Computed values

PET-OMat-S (machine-learned potential) predicts that the neutral strontium vacancy (V_Sr) (12-fold site) in orthorhombic Sr3Zn2Sn2 [Immm] (35-atom cell, chemical potentials of the pure elements) has an E_f of 2.54 eV.
PBEsol predicts that the tetragonal Y5PdTe4(100) surface [I4/m] (9.5 Å thick film) (remark: doubtful) has a density of electronic states g(E) within roughly 0.2 eV on either side of the Fermi level of 0.757 states/eV per atom.
vdW-DF3-opt2 predicts that the cubic HfNiGe(110) surface [F-43m] (6.1 Å thick film) has a work function of 4.45 eV.
r2SCAN gives the tetragonal Ir3InAl2(110) surface [P4/mmm] (10.5 Å thick film) an avg. NN distance r_NN of 2.580 Å, a film thickness (nucleus to nucleus) of 9.243 Å and a shortest nearest-neighbor distance of 2.496 Å.
HSE06 gives the (110) surface of PdAsO4 [I41md] (9.2 Å film) (remark: doubtful: it includes the strain energy of another functional's geometry) a surface energy σ of -0.03 J m-2.
SCAN+rVV10 predicts that the tetragonal TiGa(001) surface [I4_1/amd] (14.4 Å thick film) has a density of electronic states g(E) within roughly 0.2 eV on either side of the Fermi level of 0.589 states/eV per atom.
PBEsol gives a (100) film of TaNb8 (about 10 Å thick, with V for the outermost Nb) an avg. NN distance r_NN of 2.701 Å, a separation of the outermost nuclei along the surface normal of 7.491 Å and a nearest-neighbor distance between a substituted site and the rest of the film of 2.632 Å.
PET-OMat-S+D3(BJ) (machine-learned potential) predicts that a freestanding sheet of monoclinic Hf2Pt2S3Se5 [Cm] (1L) has a cleaving energy of 0.46 J m-2.
r2SCAN gives the (11-20) surface of Ti3MoC3N [R3m] (7.6 Å film) a density of electronic states g(E) within roughly 0.2 eV on either side of the Fermi level of 0.373 states/eV per atom.
r2SCAN predicts that the tetragonal Sc5CoAg4(110) surface [P4/mmm] (4.6 Å thick film) (remark: doubtful) has a spin polarization ratio near the Fermi energy of -10.57 %.
r2SCAN+D3(BJ) predicts that monoclinic Hf2ZrSnS8 [C2/m] has a mean layer spacing of 5.901 Å.
HSE06 predicts that a molybdenum dopant on a silicon site (Mo_Si) in wurtz-stannite MgCu2SiS4 (1 out of 4) has a calculated largest spacing between adjacent energy levels near the Fermi level of 1.869 eV, a calculated highest occupied to lowest unoccupied eigenvalue gap of 1.869 eV and a M_tot per cell of 2 μ_B. In the lab, undoped MgCu2SiS4 (Pmn21) shows a band gap of 3.2 eV (powder, UV/Vis/NIR diffuse reflectance).
HSE06 gives the orthorhombic NbCoAl(100) surface [Pnma] (9.0 Å thick film) a density of electronic states g(E) within roughly 0.2 eV on either side of the Fermi level of 0.482 states/eV per atom.
PBEsol gives TiVS4 [I41md] an average volume per atom of 17.8 Å3/atom.
AM05 gives Pt5PbSi [P4/mmm] a density of electronic states g(E) within roughly 0.4 eV on either side of the Fermi level of 0.233 states/eV per atom.
SevenNet-0 (machine-learned potential) gives orthorhombic MnPt3Cu [Cmcm] (remark: not the ground state) an average volume per atom of 14.6 Å3/atom.
r2SCAN predicts that orthorhombic Sc3Ag2RhGe3 [Amm2] has a density of electronic states g(E) within roughly 0.4 eV on either side of the Fermi level of 0.451 states/eV per atom.
r2SCAN gives the tetragonal TiPd2Zn3(110) surface [P4mm] (6.7 Å thick film) a work function of 4.51 eV.
r2SCAN+SOC gives a neutral hafnium antisite on the tantalum site (Hf_Ta) (site 5 of 5) in monoclinic HfTa7C8 [P2/m] (32-atom cell, chemical potentials of the pure elements) (remark: doubtful: it includes the strain energy of another functional's geometry) an E_f of -0.96 eV.
LDA gives the tetragonal Y4Ga2O(100) surface [I4/mmm] (6.7 Å thick film) a work function of 3.04 eV.
r2SCAN predicts that the neutral tellurium vacancy (V_Te) in tetragonal NpSbTe [P4/nmm] (24-atom cell, chemical potentials of the pure elements) (remark: doubtful: it includes the strain energy of another functional's geometry) has an E_f of 2.87 eV.
HSEsol predicts that the (100) surface of Mg4Sn3 [Immm] (8.1 Å film) has a work function of 3.61 eV.
HSE06 gives a lead dopant on a tantalum site (Pb_Ta) in rhombohedral Ba2LaTaO6 [R-3] (1 out of 4) (remark: doubtful: it includes the strain energy of another functional's geometry) an energy of substitution of 10.45 eV.
HSE06 predicts that a vanadium dopant on a silicon site in tetragonal ditantalum silicide [I4/mcm] (1 out of 8) has an energy of substitution of 2.12 eV.
HSE06 predicts that rhombohedral Sc4Ag2CuAl [R-3m] (remark: doubtful: it includes the strain energy of another functional's geometry) has a formation energy from the elements of -0.34 eV per atom.
AM05 predicts that tetragonal Nb5W4 [I4/mmm] has a density of electronic states g(E) within roughly 0.4 eV on either side of the Fermi level of 0.795 states/eV per atom.
HSE06 predicts that the rhombohedral ScVO3(0001) surface [R-3] (9.3 Å thick film) (remark: doubtful) has a calculated E_gap of 2.13 eV.
MS1 predicts that a neutral Br-on-Y antisite in a sheet of YBr3 (32-atom cell) has an electron affinity χ of 6.61 eV.
PBEsol predicts that the hexagonal NaGeSb(10-10) surface [P6_3mc] (3.5 Å thick film) has a surface energy σ of 0.45 J m-2.
r2SCAN+rVV10 predicts that the tetragonal CrRh2(101) surface [I4/mmm] (12.9 Å thick film) (remark: doubtful: it includes the strain energy of another functional's geometry) has a surface energy σ of 2.95 J m-2.
LDA gives a neutral Mo-on-Ru antisite (8-fold site) in Mo2Ru4CuAl [R-3m] (32-atom cell) a density of electronic states g(E) within roughly 0.4 eV on either side of the Fermi level of 0.506 states/eV per atom.
PBEsol gives orthorhombic ordered Ta0.5Nb0.5Mo [Pmmm] a density of electronic states g(E) within roughly 0.4 eV on either side of the Fermi level of 0.697 states/eV per atom.